First-principles data

With r²SCAN+rVV10, we obtain for Pb31FeSe32 in No. 42 an average volume per atom of 28.8 Å³ per atom.
With r2SCAN, we obtain for Sc5NbN6 in C2/m an average volume per atom of 11.2 Å³ per atom.
Calculations on Bi15ScO24 in No. 1 with r²SCANh yield an average volume per atom of 17.9 Å³ per atom.
Calculations on Zr19C18O in No. 148 with r2SCAN yield an average volume per atom of 13.0 Å³ per atom.
With r²SCAN+U+rVV10, we obtain for SmCrTeO6 in No. 163 an average volume per atom of 12.6 Å³ per atom.
With r²SCAN+rVV10, we obtain for Hf3SiO8 in No. 121 an average volume per atom of 10.5 Å³ per atom.
Calculations on AlVMoO7 in Pnma with r2SCAN yield an average volume per atom of 14.0 Å³ per atom. As measured, AlVMoO7 (Pnma) has a volume of 13.99 Å³/atom (293 K, diffraction).
Calculations on Ag2SnTeS2 in No. 33 (no spin) with r²SCAN+rVV10 yield an average volume per atom of 26.2 Å³ per atom.
Calculations on NbSn in No. 63 with r2SCAN yield an average volume per atom of 20.3 Å³ per atom.
Calculations on Mn5VO8 in C2/m with r²SCAN+U yield an average volume per atom of 11.6 Å³ per atom.
With HSE06, we obtain for Ga3AlO6 in No. 148 an average volume per atom of 9.3 Å³ per atom.
With r2SCAN, we obtain for Zr15SnO32 in Im-3m (no spin) an average volume per atom of 11.0 Å³ per atom.